Li5Ag in P-62m was studied in HISS+SOC, where its volume equals 18.5 Å³ per atom.
β-manganese monoboride was studied in TM, where its volume equals 8.2 Å³ per atom. Measurements on MnB (Pnma) find a volume of 8.58 Å³/atom (diffraction).
AlPd$_{7}$ in Fm$\bar{3}$m, cubic was studied in r²SCAN, where its volume equals 14.7 Å³ per atom.
AgBaI$_{3}$ in C2/m, monoclinic was studied in PET-OMat-S (machine-learned potential), where its volume equals 42.8 Å³ per atom.
Within SevenNet-0 (machine-learned potential), YSc2InN4 in Pmm2 (-2% biaxial strain in the (010) plane) is found to have a volume of 12.5 Å³ per atom.
Within AM05, Ca$_{2}$NiPt$_{3}$ in R$\bar{3}$m, rhombohedral is found to have a volume of 17.3 Å³ per atom.
Within r2SCAN+D3(BJ), MoOBr2Cl2 in P1 is found to have a volume of 24.7 Å³ per atom.
Pb$_{4}$SSe$_{2}$Te in Cm, monoclinic (+1% [001] uniaxial strain) was studied in PET-MAD-S 1.6 (machine-learned potential), where its volume equals 30.3 Å³ per atom.
Ba$_{2}$O$_{9}$V$_{3}$ in P2$_{1}$, monoclinic (+2.25% [001] uniaxial strain) was studied in PBEsol, where its volume equals 14.8 Å³ per atom. In the lab, unstrained Ba2O9V3 (P21) shows a volume of 14.70 Å³/atom (diffraction).
ZrHfNbN3 in P3m1 was studied in HSE12s, where its volume equals 11.2 Å³ per atom.
In$_{4}$LuSc$_{3}$ in I4/mmm, tetragonal was studied in optPBE-vdW, where its volume equals 23.3 Å³ per atom.
Within LDA, Rh4Sn3Pb5 in P-43m is found to have a volume of 22.2 Å³ per atom.
Hg$_{2}$Mg$_{2}$Se$_{3}$Te in P3m1, trigonal (under biaxial strain of -1% in the (0001) plane) was studied in r²SCAN, where its volume equals 29.3 Å³ per atom.
InSn in I4$_{1}$/amd, tetragonal was studied in r2SCAN+D3(BJ)-ATM, where its volume equals 26.4 Å³ per atom.
Within HSE06, AsTe$_{2}$Y$_{3}$ in P$\bar{3}$m1, trigonal (under biaxial strain of -0.75% in the (0001) plane) is found to have a volume of 27.2 Å³ per atom.
Within PBEsol, Cd3HgS4 in P-43m is found to have a volume of 24.9 Å³ per atom.
Cd$_{2}$HgSe$_{2}$Te in P3m1, trigonal was studied in r²SCAN, where its volume equals 31.0 Å³ per atom.
AsCaCdPSr in Cmc2$_{1}$, orthorhombic was studied in r²SCAN, where its volume equals 25.8 Å³ per atom.
Within optB88-vdW, Ag$_{3}$Cd$_{2}$ in Immm, orthorhombic (-4.5% [001] uniaxial strain) is found to have a volume of 18.6 Å³ per atom.
Within HSE06, CaAg4Zn2 in I4/mmm is found to have a volume of 19.0 Å³ per atom.
PbRuTeO6 in P312 (-2% biaxial strain in the (0001) plane) was studied in PBEsol, where its volume equals 13.9 Å³ per atom.
Al$_{4}$As$_{3}$InNP in Cm, monoclinic was studied in PET-MAD-S 1.6 (machine-learned potential), where its volume equals 20.5 Å³ per atom.
Within PBEsol, Al$_{2}$O$_{7}$Zr$_{2}$ in Fd$\bar{3}$m, cubic is found to have a volume of 10.9 Å³ per atom.
CaSe$_{2}$Sn in P4/mmm, tetragonal was studied in r²SCAN, where its volume equals 26.8 Å³ per atom.
Within N12, zincblende cadmium selenide is found to have a volume of 28.5 Å³ per atom. In the lab, CdSe (P63mc) shows a volume of 28.05 Å³/atom (diffraction).
Within rVV10, α-V2O5 in Pmmn is found to have a volume of 12.9 Å³ per atom. As measured, it has a volume of 12.91 Å³/atom (diffraction).
Within PBEsol+D3, BCuS$_{2}$ in I$\bar{4}$2d, tetragonal (+3% [001] uniaxial strain) is found to have a volume of 13.8 Å³ per atom.
Within SevenNet-l3i5 (machine-learned potential), CsCl-type InPd is found to have a volume of 18.1 Å³ per atom.
Within MS-PBEl, Cd$_{2}$HfO$_{4}$ in C2/m, monoclinic (under biaxial strain of +1.5% in the (001) plane) is found to have a volume of 14.6 Å³ per atom.
Within PBEsol, wurtzite BP in P63mc is found to have a volume of 11.5 Å³ per atom. Experiment gives BP (F-43m) a volume of 11.68 Å³/atom (diffraction).
CrRh$_{2}$ in P6$_{3}$/mmc, hexagonal was studied in r²SCAN, where its volume equals 13.0 Å³ per atom.
Ag$_{2}$SSe$_{3}$Y$_{2}$ in Cm, monoclinic (6 GPa) was studied in optB88-vdW, where its volume equals 22.7 Å³ per atom.